DFT results

## ReO3-type tungstia
PET-MAD-S 1.6 (machine-learned potential) results
polycrystalline longitudinal sound velocity: 7.337 km s⁻¹
polycrystalline transverse sound velocity: 4.099 km s⁻¹
Debye temperature (elastic): 568.2 K
observed: WO3 (phase not stated): Debye temperature 380 K (1 to 55 K, calorimetric, heat capacity)

## PdTe2 in Pa-3
DFT-LDA results
polycrystalline longitudinal sound velocity: 4.130 km s⁻¹
polycrystalline transverse sound velocity: 1.972 km s⁻¹
Debye temperature (elastic): 230.6 K
observed: PdTe2 (CdI2-type 1T, P-3m1): Debye temperature 207 K (single crystal, calorimetric, specific heat)

## columbium in Im3̄m, cubic
CHGNet 0.3.0 (machine-learned potential) results
polycrystalline longitudinal sound velocity: 4.161 km s⁻¹
polycrystalline transverse sound velocity: 1.076 km s⁻¹
Debye temperature (elastic): 138.4 K
observed: longitudinal speed of sound 5.122 km/s (cubic, 0 K), transverse speed of sound 2.1 km/s (polycrystal, 293 K), Debye temperature 275 K (compiled low-temperature limit)

## MoZn3 in Pm-3m
SevenNet-l3i5 (machine-learned potential) results
polycrystalline longitudinal sound velocity: 4.668 km s⁻¹
polycrystalline transverse sound velocity: 2.039 km s⁻¹
Debye temperature (elastic): 279.7 K

## Hf₃InN₄ in Pm3̄m, cubic
r2SCAN meta-GGA results
polycrystalline longitudinal sound velocity: 5.778 km s⁻¹
polycrystalline transverse sound velocity: 3.211 km s⁻¹
Debye temperature (elastic): 466.1 K

## Rh in Fm-3m
PET-OMat-S (machine-learned potential) results
polycrystalline longitudinal sound velocity: 5.961 km s⁻¹
polycrystalline transverse sound velocity: 3.412 km s⁻¹
Debye temperature (elastic): 467.9 K
observed: longitudinal speed of sound 6190 m/s, transverse speed of sound 3.64 km/s (polycrystal), Debye temperature 480 K (low-temperature value)

## scandium(III) nitride in Fm3̄m, cubic, in the InN lattice
DFT (PBEsol) results
polycrystalline longitudinal sound velocity: 8.485 km s⁻¹
polycrystalline transverse sound velocity: 5.446 km s⁻¹
Debye temperature (elastic): 765.9 K
observed: unstrained ScN (Fm-3m): Debye temperature 721 K

## SrMg in Pm-3m
SevenNet-l3i5 (machine-learned potential) results
polycrystalline longitudinal sound velocity: 3.761 km s⁻¹
polycrystalline transverse sound velocity: 1.984 km s⁻¹
Debye temperature (elastic): 198.6 K